Calculated properties

GGA-PBEsol gives PtLi2O2 in Immm a mean atomic volume of 10.4 Å³/atom.
r2SCANh predicts that InGaN2 in P3m1 (-1% uniaxial strain along [0001]) has a mean atomic volume of 13.3 Å³/atom.
r²SCAN gives ilmenite-type MgGeO3 in R-3 (-0.5% uniaxial strain along [0001]) a mean atomic volume of 9.7 Å³/atom. Experimentally, unstrained MgGeO3 (R-3) has a volume of 9.67 Å³/atom (diffraction).
r2SCAN+rVV10 predicts that AlBN2 in Pc has a mean atomic volume of 8.9 Å³/atom.
SevenNet-l3i5 (machine-learned potential) predicts that AlNi3 in Fm-3m has a mean atomic volume of 11.3 Å³/atom.
DFT-LDA gives A15 AuV3 a mean atomic volume of 13.6 Å³/atom. In experiments on AuV3 (Pm-3m), the volume is 15.57 Å³/atom (diffraction).
optB88-vdW gives Cd2Ba in P6/mmm a mean atomic volume of 32.3 Å³/atom.
PET-OMat-S (machine-learned potential) gives ordered MgGe0.5Si0.5 in Amm2 a mean atomic volume of 19.7 Å³/atom.
SevenNet-l3i5 (machine-learned potential) predicts that Nb2TiCN2 in Cm has a mean atomic volume of 11.1 Å³/atom.
DFT-LDA predicts that C2F6S in P21/m (at 2 GPa) has a mean atomic volume of 11.3 Å³/atom.
SevenNet-l3i5 (machine-learned potential) predicts that AlSc4AgSe8 in P-42m has a mean atomic volume of 30.7 Å³/atom.
GGA-PBEsol predicts that Al2GaP3 in P3m1 (at 2 GPa) has a mean atomic volume of 19.9 Å³/atom.
MN15 gives beta-BeO (-2% uniaxial strain along [110]) a mean atomic volume of 7.1 Å³/atom. As measured, unstrained BeO (P42/mnm) has a volume of 6.97 Å³/atom (diffraction).
MS-PBEl predicts that La2Sc2Si2N in I4/mmm has a mean atomic volume of 22.1 Å³/atom.
rVV10 predicts that Ti2HgCl4 in C2/m (at 0.5 GPa) has a mean atomic volume of 24.2 Å³/atom.
DFT-LDA gives Mg2STe in P3m1 (-2% uniaxial strain along [0001]) a mean atomic volume of 26.5 Å³/atom.
r²SCAN gives In5Ga2As3Bi4 in R3m a mean atomic volume of 32.3 Å³/atom.
GGA-PBEsol gives Cd5Hg2S6Se in Imm2 a mean atomic volume of 25.4 Å³/atom.
DFT-LDA predicts that Sc3Cu2Zn in P4/mmm (+1% uniaxial strain along [110]) has a mean atomic volume of 16.4 Å³/atom.
MACE-MPA-0 (machine-learned potential) gives Ta2ZnO6 in P42/mnm (+3% uniaxial strain along [001]) a mean atomic volume of 12.0 Å³/atom. In experiments on unstrained Ta2ZnO6 (Pbcn), the volume is 11.32 Å³/atom (diffraction).
DFT-LDA gives Pt2HfB2 in I4/mmm a mean atomic volume of 12.2 Å³/atom.
r2SCAN+rVV10 gives Al2PtNi in P4/mmm (+1.6% uniaxial strain along [001]) a mean atomic volume of 13.1 Å³/atom.
r²SCAN gives SrSi2-type BaSi2 (-2% biaxial strain in the (111) plane) a mean atomic volume of 24.7 Å³/atom. In the lab, unstrained BaSi2 (P-3m1) shows a volume of 25.20 Å³/atom (diffraction).
HSE12 predicts that ZrYB4 in P6/mmm has a mean atomic volume of 11.0 Å³/atom.